Within r2SCAN+rVV10, a (001) surface slab of rhenium ditelluride (around 13 angstroms thick, outermost tellurium swapped out for sulfur) is found to have a vacuum work function of 5.06 eV. Within r2SCAN meta-GGA, As substituting for S in Sc2CS (#194) (1 out of 8) is found to have a density of electronic states g(E) within roughly 0.4 eV on either side of the Fermi level of 0.139 states/eV per atom. a (110)-oriented Zn2PAt surface (#122) (8.5 Å slab) was studied in HSE12, where its calculated band gap equals 3.09 eV. Ge substituting for In (site 1 of 2) in bixbyite In2O3 (Ia-3) (1 in 16) was studied in DFT (PBEsol) (remark: doubtful), where its substitutional energy equals 0.29 eV. Hg substituting for Al in B2 CoAl (Pm-3m) (1 in 16) was studied in DFT (PBEsol), where its density of electronic states g(E) within roughly 0.4 eV on either side of the Fermi level equals 0.501 states/eV per atom. Within r2SCAN meta-GGA, a neutral missing F atom (site 3 of 4) in KHTeOF4 (#4) (32 atoms/cell) (remark: doubtful: two programs disagree under PBEsol) is found to have a maximum spin magnetic moment on a single atom of 0.162 μ_B. Ni5Cu2 (#12) was studied in r2SCAN meta-GGA, where its density of electronic states g(E) within roughly 0.4 eV on either side of the Fermi level equals 1.018 states/eV per atom, its spin polarization near E_F equals -68.60 % and its maximum spin magnetic moment on a single atom equals 0.735 μ_B. Within PET-MAD-S 1.6+D3(BJ) (machine-learned potential), the neutral H interstitial in ZnSb2Te (#160) (pure-element reservoirs, 28-atom supercell) is found to have a formation enthalpy of 0.93 eV. Within DFT (PBEsol), Zr2NiPt (#26) is found to have a V/N of 17.5 Å^3/atom. A neutral missing P atom (next to 3 Al and 1 Ga) in GaAl3P2As2 (#160) (32 atoms/cell) was studied in r2SCAN meta-GGA, where its average displacement of first-nearest-neighbor atoms away from the defect site equals -0.081 angstrom and its largest displacement magnitude among host-lattice atoms equals 0.372 angstrom. Within HSE06 hybrid DFT, cubic magnesium dioxide is found to have a lattice parameter a of 4.834 angstrom. As measured, MgO2 (Pa-3) has a = 4.839 Å (nanostructure, powder XRD matched to a JCPDF card). A neutral Se interstitial in K2Y4Cu4Se9 (C2/m) (38-atom cell) was studied in r2SCAN meta-GGA, where its largest displacement magnitude among host-lattice atoms equals 1.168 angstrom.